r2SCAN+rVV10 predicts that the (201) surface of Sn7Te8 [P4/mmm] (remark: perhaps lowered by a distortion) has a surface formation energy of 0.34 J m⁻². vdW-DF3-opt2 predicts that Ti2Zr2Al2Se4S7(0001) [P-3m1] has a surface formation energy of 0.15 J m⁻². GGA-PBEsol gives W3AlScO12 [P213] a volume of 17.6 A^3/atom. r2SCAN meta-GGA gives ordered In0.5Al0.5Cl2 [P21/c] a volume of 29.9 A^3/atom. When In0.5Al0.5Cl2 (Pnma) is measured, the volume is 29.78 Å³/atom (298 K, diffraction).